| Crystal | Space group | Case | Method | Result | experimental value |
|---|---|---|---|---|---|
| AlFe$_{2}$Cr | F-43m, No. 216 | - | r²SCAN+SOC | electronic density of states near the Fermi level (within about 0.2 eV) 0.871 states/eV per atom; largest local magnetic moment (spin contribution) 2.768 μ_B; largest single-atom μ$_{orb}$ (magnitude) 0.048 μ_B | - |
| In$_{2}$MgSiN$_{4}$ | I-42m, No. 121 | +1.6% biaxial strain in the (001) plane | HSE12 | theoretical direct band gap 3.021 eV | - |
| HfTiO4 | P-4m2 | - | GGA-PBEsol | ΔE$_{f}$ -3.3 eV per atom | HfTiO4 (orthorhombic alpha-PbO2 type, disordered, Pbcn): formation enthalpy -2034 kJ/mol, or -3.513 eV/atom (powder, 298 K, oxide-melt solution calorimetry with tabulated oxide enthalpies) |
| alpha-lead(II) oxide | - | +6.75% shear strain between [100] and [001] | optB86b-vdW | E$_{strain}$ 5.607 meV atom⁻¹; τ$_{shear}$ 1.317 GPa | - |
| Y$_{3}$Mg$_{2}$ | P4/mmm, No. 123 | at 6 GPa | HSE12s | theoretical band gap 0.0 eV | - |
| hexagonal lanthanum oxide | P-3m1, No. 164 | - | r²SCAN | VRH shear modulus G 42.72 GPa; E$_{Hill}$ 114.8 GPa; elastic modulus C$_{11}$ 212.3 GPa; elastic modulus C$_{12}$ 127.0 GPa; elastic modulus C$_{13}$ 85.17 GPa | - |
| Y$_{4}$H$_{11}$F | Cm, No. 8 | on the lattice of La4H11F | r²SCAN | mean nearest-neighbour distance 2.297 Å; average nearest-neighbor distance at the 11-coordinate Y site 2.489 Å | - |
| NiBaGe$_{2}$ | Cmcm, No. 63 | - | GGA-PBEsol | bulk modulus B 73 GPa | - |
| Sn$_{2}$Al$_{6}$Mn | P-62m, No. 189 | - | HSE06 | magnetic moment per atom 0.1 μB/atom | - |
| In$_{2}$Ni$_{12}$CrV | I4/mmm, No. 139 | - | r²SCAN | crystallographic density D$_{x}$ 9.162 g/cm^3; mean nearest-neighbour distance 2.481 Å; cell length a 5.115 Å; lattice constant c 14.37 Å; average nearest-neighbor distance at the 12-coordinate Cr site 2.496 Å | - |
| Ag$_{3}$IrSr$_{4}$ | R-3m, No. 166 | - | PET-OMat-S (machine-learned potential) | bulk modulus B 36 GPa | - |
| AlGaTe$_{3}$ | Cmc2$_{1}$, No. 36 | - | r²SCAN+D3(BJ) | volume per atom 29 A^3/atom | - |